Simulation summary

tetragonal Ca2Y4AlGaO2 [I4/mmm] by mBEEF -> V/N 21.4 Å^3/atom
monoclinic Sr3Au2Pb4 [C2/m] by MACE-MPA-0 (machine-learned potential) -> incompressibility 31 GPa
Au3Ge [P63/mmc] by GGA-PBEsol -> calculated energy band gap 0.00 eV
monoclinic SrP2(001) surface [P21/c], slab thickness = 8.9 Å by HSE (remark: doubtful: the cells may differ in a second way, such as a distortion that only some of them made, so their differences needn't come from the stated change) -> calculated minimum direct band gap 0.929 eV [observed: bulk SrP2 (P21/c): smallest direct gap = 1.5 eV (UV-vis spectroscopy)]